Computed values

## GaAlAs2 in Pmc21
PBE0@PBE results
calculated band gap: 2.48 eV

## Y2BiO2 in I4/mmm, F_O, under -0.75% of biaxial strain in the (001) plane (on the ordered crystal's own axes), 1 in 10
SevenNet-0 (machine-learned potential) results
substitution energy: 0.32 eV

## W2Mo2S3Se5 in P3m1, In_W (next to 6 Se), 1 in 6
PBE+D3(BJ) results
lattice constant a: 3.262 Å
lattice constant c: 25.00 Å
mean distance from the doped site to its 6 nearest neighbours: 2.714 Å
change in volume per atom: 2.148 %

## SnPtS2Se2 in Pm, P_Se (next to 1 Pt and 2 Sn), 1 in 8
PET-MAD-S 1.6 (machine-learned potential) results
remark: doubtful: it includes the strain energy of another functional's geometry
substitution energy: 1.46 eV

## Sb4Te5Se in P1, V_Sb⁰ (site 3 of 4), 30-atom cell, from the pure elements
MACE-MPA-0+D3(BJ) (machine-learned potential) results
defect formation energy: 0.99 eV

## zinc-blende CdSe in F-43m, (110) surface, 11.0 Å film
HSE06@PBE results
calculated smallest direct gap: 1.911 eV
measured: bulk CdSe (sphalerite, F-43m): band gap 1.7 eV (300 K, direct)

## Hf2SSe2Te in P3m1, I_Te, 1 in 4
vdW-DF2 results
remark: doubtful
density of states within about 0.4 eV of the Fermi level: 0.217 states/eV per atom

## vanadia, (010) film, about 12 Å thick
HSE06 results
ionization energy: 7.66 eV

## ZrPtS2Se2, I substituting for S (next to 1 Pt and 2 Zr) in a sheet, 8.33% I
r2SCAN results
remark: doubtful
electron affinity: 5.35 eV

## Y2ScInN4 in P4mm
PET-OMat-S (machine-learned potential) results
remark: without LO-TO splitting
top optical phonon: 590 cm-1

## SrCd2As2 in P-3m1
PBEsol results
lattice constant a: 4.433 Å
lattice constant c: 7.341 Å
density: 6.144 g/cm³
mean distance to the nearest neighbour: 2.792 Å
shortest distance between two atoms: 2.703 Å
measured: a = 4.46, c = 7.42 Å

## CsRbSnCl6 in F-43m, V_Rb⁰, 36-atom cell, from the pure elements
PBEsol results
defect formation energy: 5.42 eV

## (110) D03 Fe3Ga surface, 6.0 Å film
PBEsol results
net moment: 1.74 μB/atom

## quartz-type germanium oxide, Bi_Ge, 11.1% Bi
PBEsol results
lattice constant c: 5.731 Å
mean distance from the doped site to its 4 nearest neighbours: 2.113 Å
change in volume per atom: 5.329 %

## L12 Pt3Zn in Pm-3m, (111) surface, 6.7 Å film
PBEsol results
mean distance to the nearest neighbour: 2.707 Å
distance between the film's outermost nuclei: 4.589 Å
shortest distance between two atoms: 2.696 Å

## In2GaAlO6 in P-6m2, V_O⁰ (next to 3 Al), 30-atom cell, from the pure elements
PBE results
remark: doubtful: it includes the strain energy of another functional's geometry
defect formation energy: 6.01 eV